Calculated properties

We ran PBE+U on orthorhombic Sc₃MnO₆ (Cmc2₁) and found that its magnetic moment is 0.00 Bohr magnetons per atom.
As measured, ZnSb (Pbca) has a band gap of 0.56 eV. When orthorhombic ZnSb is calculated with r2SCAN, the calculated band gap Eg is 0.35 eV.
We ran PET-OMAD-S (machine-learned potential) on monoclinic Mg₂CdIn₂SiO₈ (Cm) (-0.8% equibiaxial strain in (001)) and found that its mean atomic volume is 11.9 Å3/atom.
We ran r2SCAN on rhombohedral KSbO₂ (R3̄m) (remark: without LO-TO splitting) and found that its highest phonon wavenumber at q = 0 (without LO–TO splitting) is 391 cm-1.
We ran r2SCAN on monoclinic WNb₂VO₈ (Pm) (remark: doubtful: it includes the strain energy of another functional's geometry) and found that its formation enthalpy is -2.57 eV/atom.
We ran SevenNet-0 (machine-learned potential) on trigonal Sc₂GaN₃ (P3̄m1) (using the Sc₂AlN₃ cell parameters) and found that its second-order elastic constant C44 is 112.8 GPa.
We ran PBEsol on a sheet of HfTiS4 (+2% biaxial strain in its plane) and found that its CBM depth below vacuum is 5.69 eV.
We ran r2SCAN on rhombohedral Mg₂SbCl (R3m) (remark: doubtful: it includes the strain energy of another functional's geometry) and found that its formation enthalpy is -0.80 eV/atom.
We ran PBEsol on trigonal YIn₅N₆ (P3̄m1) and found that its mean atomic volume is 12.9 Å3/atom.
We ran PBE on In3AlSb3As (R3m) (remark: without LO-TO splitting) and found that its highest phonon wavenumber at q = 0 (without LO–TO splitting) is 287 cm-1.
We ran MACE-MPA-0 (machine-learned potential) on VTaC2 (P4/mmm) and found that its minimum optical phonon frequency ω_min at the Γ point (imaginary modes negative) is 160.2 cm-1.
In experiments on unstrained Rh6B2Sn5 (P-62m), a = 6.548, c = 5.573 Å (diffraction). We ran PBEsol on Rh6B2Sn5 (P-62m) (-0.8% uniaxial strain along [11-20]) and found that its a is 6.583 angstrom, its lattice parameter c is 5.555 angstrom, its mass per unit volume is 9.874 g/cm³, its average nearest-neighbor distance is 2.373 angstrom, its min. Sn–1NN distance is 2.632 angstrom and its maximum distance from Sn to its first-shell neighbors is 2.857 angstrom.
When Ag3IBr2 (P-3m1) is calculated with GFN1-xTB (tight binding), the mean atomic volume is 26.4 Å3/atom.
We ran PBEsol on PbTiO4 (Cmmm) (+2.4% biaxial strain in the (001) plane, other dimensions held) and found that its hole effective mass (harmonic mean over directions) is 1.873 m_0.
When monoclinic FeCo₂Pd (P2/m) is calculated with EAM (force field), the G_Hill is 53.35 GPa, the E_Hill is 144.6 GPa, the Poisson's ratio (Voigt–Reuss–Hill average) is 0.355, the isotropic aggregate VP is 5.016 km s⁻¹, the isotropic aggregate VS is 2.380 km s⁻¹ and the Debye temperature derived from elastic moduli is 344.9 K.
We ran rSCAN on tetragonal Ti₃VO₈ (P4̄m2) and found that its largest atomic spin magnetic moment is 1.047 μB.
When WTiMo2S8 (P-6m2) is calculated with LDA, the density of electronic states g(E) within roughly 0.4 eV on either side of the Fermi level is 0.151 states/eV per atom.
When trigonal AlYO₃ (P3m1) is calculated with BLYP (remark: doubtful: it relaxed to a cell whose proportions differ from the given one's by over 8%), the conduction-band effective mass is 0.43 m_0.
We ran LDA on orthorhombic NbRuIrCo (Pmmm) and found that its mean atomic volume is 13.2 Å3/atom.
When orthorhombic TaRuP₂ (Pmm2) is calculated with PBEsol, the density of electronic states g(E) within roughly 0.2 eV on either side of the Fermi level is 0.469 states/eV per atom and the average electron speed at the Fermi level is 4.201 10⁵ m/s.
When monoclinic ZrS₃ (P2₁/m) is calculated with r2SCAN+D3(BJ) (remark: doubtful), the mean atomic volume is 20.8 Å3/atom.
When rhombohedral InGaZnO₄ (R3m) (-3% uniaxial deformation along [0001]) is calculated with MACE-MPA-0 (machine-learned potential), the E_strain is 5.579 meV atom⁻¹ and the σ (uniaxial, tension positive) is -4.723 GPa.
When HfZr2C2N (P3m1) is calculated with PET-OMAD-S (machine-learned potential), the mean atomic volume is 12.3 Å3/atom.
We ran LDA on hexagonal W₅MoN₆ (P6̄m2) (at 5 gigapascals) and found that its mean atomic volume is 9.8 Å3/atom.
When trigonal MoSTe (P3̄m1) (+0.8% equibiaxial strain in (0001)) is calculated with PBE+D3(BJ), the out-of-plane strain ε⊥ for the (0001) orientation is -0.309 %.
As measured, ZnSnO3 (phase not stated) has a band gap of 3.5 eV (1e+20 carriers per cm³). When monoclinic ZnSnO₃ (C2/m) (+1.5% uniaxial deformation along [001]) is calculated with HSE06@PBE, the calculated band gap Eg is 2.38 eV.
We ran MACE-MPA-0 (machine-learned potential) on NiAs-type NiBi and found that its mean atomic volume is 19.9 Å3/atom.
We ran HSE06@PBE on In2AlAsSb2 (Imm2) (at 4.5 GPa) and found that its calculated band gap Eg is 0.96 eV.
We ran r2SCAN+D3(BJ) on tetragonal TeI₂ (P4₂/mnm) (at 2 gigapascals) and found that its calculated band gap Eg is 0.43 eV.
When Cu2InScO4 (P2/m) (on the lattice of Cu2InAlO4) is calculated with revTPSS, the calculated band gap Eg is 1.65 eV.
When Sn3As4 (P-43m) is calculated with revTPSS, the mean atomic volume is 27.5 Å3/atom.
In the lab, CoSb2 (P21/c) shows a = 6.508, b = 6.388, c = 6.543 Å (powder, on the paper's own axes). In the lab, unstrained CoSb2 (P21/c) shows a density of 8.34 g/cm³ (300 K). We ran PBEsol on monoclinic CoSb₂ (P2₁/c) (+2.4% uniaxial deformation along [100]) and found that its a is 6.593 angstrom, its b-axis lattice constant is 6.298 angstrom, its lattice parameter c is 6.497 angstrom, its mass per unit volume is 8.471 g/cm³, its average nearest-neighbor distance is 2.508 angstrom and its min. Co–1NN distance is 2.483 angstrom.